Task: estimate the optB88-vdW result for HgTe (space group F-43m).
Answer: average volume per atom 36.4 Å³ per atom
Experiment gives it a volume of 33.50 Å³/atom (diffraction).

Q: What does r2SCANh give for rock-salt sodium fluoride?
A: The C33 is 121 GPa, the C44 is 29.4 GPa and the C66 is 29.4 GPa.
As measured, it has a C44 of 28.1 GPa (cubic, single crystal, 298 K).

Q: What does HSE06 give for alpha-calcium tetraborate?
A: The calculated VBM–CBM gap is 7.49 eV.

Q: What does r2SCAN+D3 give for Ba₈Sn₄S₁₅ (space group Pca2₁, No. 29)?
A: The heat of formation is -1.75 eV per atom.